DFT results

AlGaIn2P4 [#8]
functional: r2SCAN meta-GGA
atomic volume: 22.9 Å³/atom

RuS2 [#58]
functional: PET-OMat-S (machine-learned potential)
atomic volume: 15.5 Å³/atom
measured: RuS2 (Pa-3): volume = 14.72 Å³/atom (diffraction)

In2B4NSb5 [P3m1]
functional: PET-OMAD-S (machine-learned potential)
atomic volume: 19.8 Å³/atom

α-CsPbI3 [Pm-3m]
functional: MACE-MPA-0+D3(BJ) (machine-learned potential)
atomic volume: 50.4 Å³/atom
measured: CsPbI3 (Pnma): volume = 44.51 Å³/atom (295 K, diffraction)

BiKO6Ti2 [#225], P = 8 GPa
functional: r2SCAN meta-GGA
atomic volume: 11.3 Å³/atom

AlGa2N3 [#156], +1.5% (0001) biaxial strain
functional: DFT (PBEsol)
atomic volume: 11.3 Å³/atom

Th2SbN2 [I4/mmm], -2% biaxial strain in the (001) plane
functional: r²SCAN+SOC
atomic volume: 22.1 Å³/atom
measured: unstrained Th2SbN2 (I4/mmm): volume = 22.25 Å³/atom (diffraction)

N3W4 [#139]
functional: AM05
atomic volume: 10.9 Å³/atom

rutile TiO2 [P42/mnm], +3% uniaxial strain along [001]
functional: revPBE
atomic volume: 10.9 Å³/atom
measured: unstrained TiO2 (P42/mnm): volume = 10.41 Å³/atom (diffraction)

AsNa3 [#194]
functional: DFT (PBEsol)
atomic volume: 24.6 Å³/atom
measured: volume = 25.17 Å³/atom (diffraction)

Fe2MnNi5Pt4 [#99], -1.5% [001] uniaxial strain
functional: DFT (PBEsol)
atomic volume: 12.4 Å³/atom

Ge3Si3Sn4 [#44], +1.5% [001] uniaxial strain
functional: PET-OMAD-S (machine-learned potential)
atomic volume: 26.4 Å³/atom

Ti [P6/mmm]
functional: SevenNet-l3i5 (machine-learned potential)
atomic volume: 17.0 Å³/atom
measured: Ti (P63/mmc): volume = 17.66 Å³/atom (diffraction)

AlAs3Ga2 [#119]
functional: GFN1-xTB (tight binding)
atomic volume: 23.2 Å³/atom

ScTaO4 [Pnc2]
functional: SevenNet-l3i5 (machine-learned potential)
atomic volume: 12.0 Å³/atom

Ag2Se [#139]
functional: SevenNet-l3i5 (machine-learned potential)
atomic volume: 22.6 Å³/atom
measured: Ag2Se (P212121): volume = 19.80 Å³/atom (diffraction)

defect chalcopyrite Al2CdTe4
functional: DFT-LDA
atomic volume: 30.5 Å³/atom

FH2La [#191], -3% [11-20] uniaxial strain
functional: r2SCAN meta-GGA
atomic volume: 17.2 Å³/atom

B3GaN4 [#44], P = 3 GPa
functional: rev-vdW-DF2
atomic volume: 9.7 Å³/atom

β-SeSn, -1% (010) biaxial strain
functional: DFT-LDA
atomic volume: 25.0 Å³/atom
measured: unstrained SeSn (Fm-3m): volume = 27.27 Å³/atom (diffraction)

CdNi3O4 [C2/m]
functional: SevenNet-l3i5 (machine-learned potential)
atomic volume: 10.4 Å³/atom

NbO4Y [#13], +2.4% (001) biaxial strain
functional: PET-MAD-S 1.6 (machine-learned potential)
atomic volume: 12.6 Å³/atom
measured: unstrained NbO4Y (C2/c): volume = 12.36 Å³/atom (diffraction)

NiAs-type PtSb [#194], +1% (0001) biaxial strain
functional: PET-OMAD-S (machine-learned potential)
atomic volume: 20.8 Å³/atom
measured: unstrained PtSb (P63/mmc): volume = 20.10 Å³/atom (diffraction)

BaO4PbTi [#107]
functional: DFT (PBEsol)
atomic volume: 14.6 Å³/atom

CGeSiSn [#25]
functional: SevenNet-0 (machine-learned potential)
remark: doubtful: it relaxed to a cell whose proportions differ from the given one's by over 8%
atomic volume: 17.9 Å³/atom

AlGaN2 [#156], +0.5% (0001) biaxial strain
functional: r2SCAN meta-GGA
atomic volume: 11.2 Å³/atom

MoS2Se2W [#187], +1% [1-100] uniaxial strain
functional: PBE+D3(BJ)
atomic volume: 18.6 Å³/atom

Nb2Ti2CN3 [Cmmm]
functional: TPSS
atomic volume: 10.5 Å³/atom

Y4Se3 [R-3m]
functional: DFT (PBEsol)
atomic volume: 24.9 Å³/atom

Hf2O8TaTi [#115]
functional: MACE-MPA-0 (machine-learned potential)
atomic volume: 10.9 Å³/atom

SiGeF8 [C2/m]
functional: PBE+D3
remark: doubtful: it relaxed to a cell whose proportions differ from the given one's by over 8%
atomic volume: 12.9 Å³/atom

CGe2O6 [#21]
functional: DFT (PBE)
atomic volume: 13.5 Å³/atom